Calculated properties

Formula; Symmetry; experimental value; Theory; Remark; Result
Cr3C2(001)/MgAg(110) stack; -; -; r²SCAN+rVV10; -; "ideal work of separation (W_sep) 2.89 J m-2; minimum atom–atom distance between film and substrate 2.47 Å; contact potential difference Φ(Cr3C2) − Φ(MgAg) 0.624 eV"
Zn4Se3S; R3m; -; HSE06; -; computed E_gap 2.5 eV
SrZrO3/SrHf0.25Ti0.75O3 on NdScO3(001); -; -; a dielectric-dependent hybrid + SOC; this method failed a lab check: barrier for electrons; conduction-band offset (SrHf0.25Ti0.75O3 minus SrZrO3) -1.54 eV
hexagonal Nb3Te4; P6_3/m, No. 176; bulk modulus = 70 GPa (synchrotron powder X-ray diffraction in a diamond anvil cell); r²SCAN+rVV10; -; bulk modulus K 66 GPa
amorphous La0.8Al0.2O1.5 on 4H-SiC; -; -; r²SCAN with hybrid band edges; a learned potential made the glass; valence band offset (barrier for holes) 1.82 eV
Ba2ZrO4(001)/GaSb(100) stack, lattice match 2; -; -; r²SCAN+rVV10; -; "ideal work of separation (W_sep) 1.04 J m-2; minimum atom–atom distance between film and substrate 1.88 Å; interfacial dipole shift -2.87 eV"
monoclinic LiTa3O8; C2/c, No. 15; volume = 11.41 Å³/atom (diffraction); r²SCAN; -; average volume per atom 11 Å3/atom
hexagonal CdSe(10-10) with an InNbO4(11-1) overlayer; -; -; r²SCAN+rVV10 with HSE06 band edges; -; "valence-band offset (InNbO4 minus CdSe) -2.21 eV; conduction-band offset (InNbO4 minus CdSe) 1.21 eV"
Fe(110)/Si-terminated La2SiO5(010); -; -; r²SCAN+rVV10 with HSE06 band edges; -; n-type Schottky barrier 2.05 eV
hexagonal C(0001)/TlInTe2(100) stack; -; -; r²SCAN+rVV10; this method failed a lab check: work of separation; ideal work of separation (W_sep) 0.201 J m-2
Pmn21 TaIrTe4(001) on I41md TaP(101); -; -; r²SCAN+rVV10; -; "ideal work of separation (W_sep) 0.686 J m-2; minimum atom–atom distance between film and substrate 2.71 Å; contact potential difference Φ(TaIrTe4) − Φ(TaP) -0.109 eV"
P42/mnm TaO2(101) on Pca21 ZrO2(210), fit 2; -; -; r²SCAN+rVV10 with HSE06 band edges; this method failed a lab check: a barrier's change between two metals on one substrate; "n-type Schottky barrier 1.07 eV; p-type Schottky barrier 4.44 eV"